First-principles data

Crystal & Symmetry & Case & Theory & Calculated E$_{gap}$ [eV] & observed \\
\hline
Al$_{2}$Ga$_{2}$P$_{3}$As & No. 6 & (100) biaxial strain, ε = +1.2% & PBE+D3(BJ) & 1.38 & - \\
Zn$_{2}$BaAs$_{2}$ & No. 62 & +3% [100] uniaxial strain & r²SCANh & 1.01 & unstrained Zn2BaAs2 (tetragonal ThCr2Si2-type (beta), I4/mmm): band gap 0.23 eV (ceramic, four-probe dc conductivity) \\